DFT results

FeAu [R-3m]
functional: rSCAN
D(E) averaged from about 0.2 eV below to about 0.2 eV above E_F: 0.768 states/eV per atom
near-E_F spin polarization: -65.54 %
largest local spin magnetic moment μ_spin: 3.103 Bohr magnetons
expt.: FeAu (P4/mmm): ordered moment = 2.5 μB (film, for Fe)

tetragonal In2HgS4 [I-4]
functional: SevenNet-0+D3(BJ) (machine-learned potential)
remark: without LO-TO splitting
ω_max(Γ): 306 cm-1

L21 AlCo2Mn
functional: PBEsol
near-E_F spin polarization: 67.59 %
largest local spin magnetic moment μ_spin: 2.600 Bohr magnetons

2H-Si, shear strain of +0.75% between the [11-20] and [0001] directions
functional: mBJ
hole eff. mass (directional harmonic avg.): 0.306 m₀
expt.: unstrained Si (Fd-3m): hole mass = 0.49 m_e (300 K)

monoclinic Ir2SbAsS2 [P21], shear strain of +2.25% between the [100] and [010] directions
functional: HSE06
computed bandgap: 2.10 eV

SrCu3Ge4O12 [Im-3]
functional: B3PW91
largest local spin magnetic moment μ_spin: 0.706 Bohr magnetons

Ti7Ni6 [R-3m], +1.5% biaxial strain in the (0001) plane, other dimensions held
functional: r²SCAN+rVV10
D(E) averaged from about 0.4 eV below to about 0.4 eV above E_F: 1.190 states/eV per atom
elastic strain energy: 7.596 meV/atom
half-trace of the in-plane stress tensor (compression negative): 5.593 GPa

GeSi3 [P-4m2]
functional: MS2
remark: doubtful: it includes the strain energy of another functional's geometry
formation energy from the elements: 0.02 eV atom⁻¹

trigonal VW2S4Te2 [P3m1]
functional: rev-vdW-DF2
volume: 20.5 Å3/atom

orthorhombic Hf2CN [Pmm2]
functional: r²SCAN
formation energy from the elements: -1.66 eV atom⁻¹

V8Ni [I4/mmm]
functional: PBEsol
stiffness matrix element C33: 307.2 GPa
stiffness matrix element C44: 49.83 GPa
ν_H: 0.362
longitudinal sound velocity v_l (polycrystalline): 6.487 km/s
polycrystalline shear wave velocity: 3.018 km/s
elastic-constant Debye temperature T_D: 434.8 K

tetragonal Cu5Pd4 [I4/mmm]
functional: EAM (force field)
B_0: 145 GPa

Ru7Ni [Pmmm]
functional: r²SCAN
remark: doubtful: it includes the strain energy of another functional's geometry
formation energy from the elements: 0.15 eV atom⁻¹

WPd2Pt [I4/mmm]
functional: SCAN
remark: doubtful: it includes the strain energy of another functional's geometry
formation energy from the elements: -0.13 eV atom⁻¹

monoclinic NbYS4 [C2/c]
functional: r²SCAN
formation energy from the elements: -1.55 eV atom⁻¹

cubic SnIr7 [Fm-3m], uniaxial strain ∥ [110]: +2.4%
functional: GFN1-xTB (tight binding)
volume: 15.0 Å3/atom

cubic Ni7W [Fm-3m], uniaxial strain ∥ [111]: +1.6%
functional: PBEsol
remark: doubtful
net spin moment: 0.04 μB/atom

rhombohedral Mn4V3Si [R-3m], uniaxial strain ∥ [1-100]: +2%
functional: r²SCAN
remark: doubtful
D(E) averaged from about 0.2 eV below to about 0.2 eV above E_F: 0.374 states/eV per atom
near-E_F spin polarization: -85.30 %
largest local spin magnetic moment μ_spin: 1.199 Bohr magnetons

orthorhombic Pd5Ir3 [Cmmm]
functional: TPSS
remark: doubtful: it includes the strain energy of another functional's geometry
ΔE relative to P4/mmm: -1.46 meV/atom

rhombohedral Ta4Zr3C7 [R3m], under biaxial strain of -3% in the (0001) plane
functional: r²SCAN
volume: 11.4 Å3/atom

cubic BN, under biaxial strain of +2% in the (111) plane
functional: PBEsol
computed lowest direct band-gap energy E_dir: 8.361 eV
expt.: BN (hexagonal (layered), P63/mmc): smallest direct gap = 6.42 eV (film, 300 K, photocurrent excitation spectroscopy)

orthorhombic In3BP4 [Imm2], under biaxial strain of +2.4% in the (001) plane
functional: v2-sregTM
D(E) averaged from about 0.2 eV below to about 0.2 eV above E_F: 0.054 states/eV per atom

tetragonal NpOSe [P4/nmm], uniaxial strain ∥ [100]: +1.6%
functional: r²SCAN
remark: doubtful: the cells may be in different spin or electronic states, so their differences needn't come from the stated change
net spin moment: 1.00 μB/atom

CdHg4Te5 [I-4]
functional: r²SCAN
formation energy from the elements: -0.27 eV atom⁻¹

Cd6S5Te [R3]
functional: HSE06
electron effective mass m*: 0.16 m₀

Hf2Pt3SSe9 [Cm]
functional: HSE06+D3
avg. NN distance at the Hf site (6 neighbors): 2.632 Å

orthorhombic Al5Co4Ru [Cmmm], -2.4% (001) biaxial strain, out-of-plane dimension fixed
functional: LDA
computed bandgap: 0.00 eV

orthorhombic Al4Cu2Rh [Cmmm]
functional: r²SCAN
volume: 14.2 Å3/atom

tetragonal Ni5PdPtCo [P4/mmm], uniaxial strain ∥ [110]: +0.5%
functional: PBEsol+DMFT
long-time d-shell moment in the paramagnet (maximum over sites): 1.573 Bohr magnetons
max. d-shell μ_inst: 1.861 Bohr magnetons

PtCo2Pd [P3m1]
functional: EAM (force field)
stiffness matrix element C44: 57.52 GPa
ν_H: 0.367
longitudinal sound velocity v_l (polycrystalline): 4.766 km/s
polycrystalline shear wave velocity: 2.182 km/s
elastic-constant Debye temperature T_D: 310.8 K

trigonal ordered Hf0.8Ti0.2SeTe [P3m1], uniaxial strain ∥ [1-100]: +0.75%
functional: HSE06
computed bandgap: 0.00 eV

In2Sb2Se3Te3 [P2/m]
functional: rVV10
D(E) averaged from about 0.2 eV below to about 0.2 eV above E_F: 0.311 states/eV per atom